We ran GGA-PBEsol on orthorhombic AlGaZnO$_4$ (space group Imma) (+4.5% biaxial strain in the (100) plane, other dimensions held) and found that its ΔE vs. the undeformed cell is 51.97 meV per atom and its mean in-plane normal stress in the tension-positive convention is 17.17 GPa.

We ran optB88-vdW on Zn5Hg2SeTe6 (space group Imm2) and found that its ΔE$_f$ is -0.45 eV atom⁻¹.

We ran GGA-PBEsol on cubic PbHfO3 (space group Pm-3m) (started as Pm-3m) (remark: without LO-TO splitting) and found that its ω$_{max}$(Γ) is 580 cm⁻¹.

When monoclinic Cu$_5$Ag$_3$O$_4$ (space group Cm) is calculated with CHGNet 0.3.0+D3(BJ) (machine-learned potential), the average volume per atom is 14.2 Å^3/atom.

When orthorhombic ordered In$_{0.5}$Ga$_{0.5}$P$_{0.75}$Sb$_{0.25}$ (space group Amm2) is calculated with PBE+D4, the average volume per atom is 24.8 Å^3/atom.

When wurtzite InN (space group P63mc) is calculated with DFT-LDA, the average volume per atom is 15.4 Å^3/atom. Experiment gives it a volume of 15.39 Å³/atom (diffraction).

When rhombohedral Ga$_5$BN$_6$ (space group R3) is calculated with r²SCAN, the average electron effective mass is 0.23 mₑ.

We ran CHGNet 0.3.0 (machine-learned potential) on orthorhombic Zr$_2$HfLi (space group Pmm2) (at 1.5 GPa) and found that its average volume per atom is 21.3 Å^3/atom.